First-principles data

| Compound | Space group | Case | lab value | Theory | Theoretical smallest direct gap [eV] |
|---|---|---|---|---|---|
| FeP2 (iron diphosphide) | Pnnm, no. 58 | lattice fixed to that of RuP2 | - | DFT (PBE) | 0.425 |
| antifluorite sodium oxide | - | - | - | hybrid DFT (HSE06) | 3.399 |
| PbHgO2 | R-3m, no. 166 | lattice fixed to that of BaHgO2 | - | DFT-LDA | 1.990 |
| α-calcium fluoride | - | (001)-plane biaxial strain: +1.5% | unstrained CaF2 (Fm-3m): smallest direct gap 12.1 eV (far-UV reflectance) | DFT (PBE) | 7.421 |
| CuYO2 | P6_3/mmc, no. 194 | lattice fixed to that of CuInO2 | - | WC | 2.767 |
| rock-salt MgSe | Fm-3m | - | MgSe (zinc blende, F-43m): band gap 4.05 eV (300 K) | PBE+D3 | 2.488 |
| wurtzite aluminum nitride | P6_3mc, no. 186 | - | band gap 6.1 eV (wurtzite, 0 K) | DFT (r2SCAN) | 4.668 |
| antifluorite lithium sulfide | - | - | - | DFT (PBEsol) | 4.096 |
| ScAlN2 | P-4m2, no. 115 | (001)-plane biaxial strain: +2% | - | DFT (PBEsol) | 2.787 |
| BeZnSe2 | R3m | +1% biaxial strain in the (0001) plane | - | DFT (r2SCAN) | 2.895 |
| MgZn2O3 | I-4m2 | - | MgZn2O3 (alloy, P63mc): band gap 3.99 eV (film, optical transmission) | B3LYP | 3.592 |
| O3-NaRhO2 | R-3m, no. 166 | - | band gap 1.8 eV (298 K, UV-vis diffuse reflectance) | HSE06@PBE | 3.219 |
| B2NP | I-42d, no. 122 | (110)-plane biaxial strain: +1% | - | GFN1-xTB (tight binding) | 2.963 |
| zircon-type lutetium phosphate | I4_1/amd, no. 141 | - | band gap 8.27 eV (approximate value) | PBE+D3 | 6.067 |
| wurtzite CdTe | P63mc | - | CdTe (P63mc): band gap 1.47 eV (film, UV-Vis absorption) | r²SCANh | 1.844 |
| SiSe2 | P3221 | - | - | SCAN | 2.171 |